1. Mo6SnGa (P4/mmm): r2SCAN meta-GGA second-order elastic constant C33 264.2 GPa, second-order elastic constant C44 122.7 GPa, VRH Poisson's ratio 0.390, longitudinal sound velocity vl (polycrystalline) 5.495 km/s, transverse wave speed cT in a polycrystalline solid 2.337 km/s, elastic-constant Debye temperature TD 312.4 K
2. BaAg2SiO3Se (No. 35), ε_biax = -1% in the (100) plane: DFT (PBEsol) energy relative to the unstrained structure 0.969 meV per atom, direction-averaged in-plane stress σip (positive for tension) -0.897 GPa
3. TiCo2Sn (No. 123), ε_biax = +0.5% in the (001) plane: mBEEF average DOS within approximately ±0.2 eV of the Fermi level 0.230 states/eV per atom, average Fermi velocity 5.143 10⁵ m/s, spin polarization near EF 53.55 %, maximum local spin moment 1.304 Bohr magnetons [experimental value: unstrained TiCo2Sn (Fm-3m): ordered moment = 1.03 μB (for Co, Moment per Co)]
4. IrMn (No. 123): r2SCAN meta-GGA V/N 13.7 A^3/atom [experimental value: volume = 13.53 Å³/atom (diffraction)]
5. C (No. 227): HSE06 hybrid DFT crystal density 3.573 g/cm3, mean nearest-neighbour distance 1.536 Å, lattice parameter along the a axis 3.548 Å, smallest separation between any carbon atom and another atom 1.536 Å [experimental value: density = 3.5 g/cm³ (diamond, 300 K), a = 3.56 Å (diamond, 298 K)]
6. Mn3Sn2 (No. 62), ε_biax = -0.75% in the (001) plane: DFT (PBEsol) magnetization M 1.29 μB per atom
7. Pd3Se4 (No. 12), ε_[100] = -1.5%, uniaxial: DFT (PBEsol) average DOS within approximately ±0.2 eV of the Fermi level 0.448 states/eV per atom, energy relative to the unstrained structure 0.944 meV per atom, uniaxial stress (tension positive) -1.020 GPa
8. Mn2HfTeO8 (Cmmm), spins alternating (001) planes: ωB97X theoretical E_gap 7.84 eV
9. CrHgO2 (R-3m), spins up-up-down-down: DFT (PBEsol) mean nearest-neighbour distance 2.116 Å
10. Mg2BeCd3Te6 (No. 156), ε_biax = -1% in the (0001) plane: mBJ electron effective mass 0.20 mₑ
11. Co4NiCu5 (No. 8), ε_biax = -1.2% in the (100) plane: DFT (PBEsol) V/N 10.7 A^3/atom
12. YB6 (No. 221): SevenNet-l3i5 (machine-learned potential) Hill shear modulus 48.30 GPa, VRH-averaged elastic modulus E 132.7 GPa, second-order elastic constant C11 369.2 GPa, second-order elastic constant C12 77.32 GPa, second-order elastic constant C44 17.96 GPa, VRH Poisson's ratio 0.373 [experimental value: Young's modulus = 383 GPa]
13. SnSTe (I212121): DFT-LDA (remark: doubtful: it relaxed to a cell whose proportions differ from the given one's by over 8%) ΔHf -0.19 eV atom⁻¹
14. HfVAg (No. 129): r2SCAN+SOC average DOS within approximately ±0.2 eV of the Fermi level 0.957 states/eV per atom
15. FeTi2S4 (Fd-3m), at 2 GPa: optB88-vdW magnetization M 0.00 μB per atom
16. NiAl3 (No. 194): r2SCAN meta-GGA crystal density 4.104 g/cm3, mean nearest-neighbour distance 2.426 Å, lattice parameter along the a axis 4.164 Å, lattice parameter c 7.523 Å, average nearest-neighbor distance at the 11-coordinate Ni site 2.595 Å [experimental value: NiAl3 (Pnma): density = 3.957 g/cm³ (X-ray)]
17. CaAg2S4 (No. 88): r2SCANh theoretical direct gap Eg,dir 0.483 eV
18. LaYIr2Zn (No. 59): r2SCAN meta-GGA average DOS within approximately ±0.4 eV of the Fermi level 0.526 states/eV per atom
19. RhNiAgIr3 (No. 38): r2SCAN meta-GGA ΔHf 0.38 eV atom⁻¹
20. LaYO3 (No. 74), ε_biax = +2% in the (100) plane: mBJ directional harmonic mean hole mass ⟨1/mh*⟩⁻¹ 1.465 mₑ
21. TaNi7 (No. 12), ferromagnetically ordered: r2SCAN meta-GGA average DOS within approximately ±0.4 eV of the Fermi level 1.051 states/eV per atom, spin polarization near EF -43.14 %, maximum local spin moment 0.678 Bohr magnetons
22. B2 FeRh (No. 221): DFT (PBEsol) ΔHf 0.03 eV atom⁻¹
23. HMnOBr (No. 26), keeping the HMnOCl lattice: DFT (PBEsol) magnetization M 0.00 μB per atom
24. Mn3ZnC2 (No. 194), ferromagnetically ordered: rMS-RPBEl (remark: doubtful: it includes the strain energy of another functional's geometry) ΔHf 0.00 eV atom⁻¹